Formula; Symmetry; System; Method; Remark; Result; observed
CsKAgSb; P2₁/m; under biaxial strain of -1.2% in the (001) plane; DFT (PBEsol); -; min. optical phonon freq. at Γ (imag. as negative) 44.00 cm^-1; -
MgPbPAs; I212121; -; DFT (PBEsol); -; V/N 28 A^3/atom; -
CaAs₃; C2/m; -; HISS+SOC; -; V/N 23 A^3/atom; CaAs3 (P-1): volume = 22.86 Å³/atom (diffraction)
YCuSi; P4/nmm; -; r2SCAN meta-GGA; -; ρλ product along [001] 37.83 10⁻¹⁶ Ω m²; -
B1 calcium oxide; -; -; PBEsol+D3(BJ); doubtful: it includes the strain energy of another functional's geometry; formation enthalpy -3.2 eV per atom; formation enthalpy = -635.09 kJ/mol (lime, 298 K, calorimetry)
YPt3P; P4mm; -3% biaxial strain in the (001) plane; optB86b-vdW; -; "average DOS within approximately ±0.2 eV of the Fermi level 0.394 states/eV per atom; strain-induced change in total energy 30.49 meV/atom; direction-averaged in-plane stress σ_ip (positive for tension) -9.985 GPa"; -
Sr₄Sn₄As₃P; Cm; -; DFT (PBEsol); -; "D_calc 5.372 g/cm^3; average nearest-neighbor distance 2.879 Å; unit-cell parameter a 8.512 Å; lattice parameter b 8.296 Å; unit-cell edge length c 9.699 Å; lattice angle β of the conventional cell 102.7 degrees"; -
SrCdCu₄O₆; Pmm2; under biaxial strain of +3.6% in the (001) plane; DFT (PBEsol); -; "average DOS within approximately ±0.4 eV of the Fermi level 0.317 states/eV per atom; strain-induced change in total energy 22.28 meV/atom; direction-averaged in-plane stress σ_ip (positive for tension) 8.265 GPa"; -